DFT results

With DFT (r2SCAN), we obtain for Sr₂La₂CdZnTl₂ (space group P4̄m2) a K_0 of 41 GPa.
With DFT (r2SCAN), we obtain for Cu5Be2Si2BS10 (space group I-4) a K_0 of 98 GPa.
With DFT (r2SCAN), we obtain for PbLuBi₃Si₃O₁₃ (space group P6₃) a K_0 of 84 GPa.
Calculations on zircon-type ScAsO4 (space group I41/amd) with DFT (r2SCAN) yield a K_0 of 162 GPa.
Calculations on LiCuIn2Te4 (space group I-4) with DFT (r2SCAN) yield a K_0 of 36 GPa.
Experiment gives BAs (F-43m) a bulk modulus of 148 GPa (zinc blende). With r2SCAN+rVV10, we obtain for zinc-blende BAs a K_0 of 143 GPa.
Calculations on Mn3NTe (space group Pm-3m) with DFT (r2SCAN) yield a K_0 of 92 GPa.
Calculations on LaMgAsO (space group P4/nmm) with DFT (r2SCAN) yield a K_0 of 68 GPa.
With DFT (r2SCAN), we obtain for Mg₅Hg₃ (space group P6₃/mcm) a K_0 of 47 GPa.
With DFT (r2SCAN), we obtain for Ni₉In₇Ga₂ (space group P6̄2m) a K_0 of 123 GPa.
With DFT (r2SCAN), we obtain for TaNb₅InSn (space group Pmm2) a K_0 of 168 GPa.
Calculations on Pd₂BeSi (space group P2₁) with DFT (r2SCAN) yield a K_0 of 179 GPa.
Calculations on Bi₂AlTe₃ (space group P3̄m1) with r2SCAN+D4 yield a K_0 of 23 GPa.
Calculations on PbPo (space group P6₃/mmc) with r2SCAN+rVV10 yield a K_0 of 40 GPa.
With DFT (r2SCAN), we obtain for Ga₇AsN₆ (space group R3) a K_0 of 165 GPa.
With r2SCAN+rVV10, we obtain for Ba2AgP (space group R-3m) a K_0 of 25 GPa.